Ba4PbZr3O12 (space group Im-3m, cubic) / r²SCAN / volume: 15.1 Å3/atom
La2Ni3Ga6 (space group P-62m, hexagonal) / r²SCAN / volume: 18.3 Å3/atom
KB21H18 (space group C2) / r²SCAN / volume: 9.4 Å3/atom [lab value: volume = 9.38 Å³/atom (diffraction)]
Bi2Cu5B4O14 (space group P-1) / r2SCAN+U / volume: 11.9 Å3/atom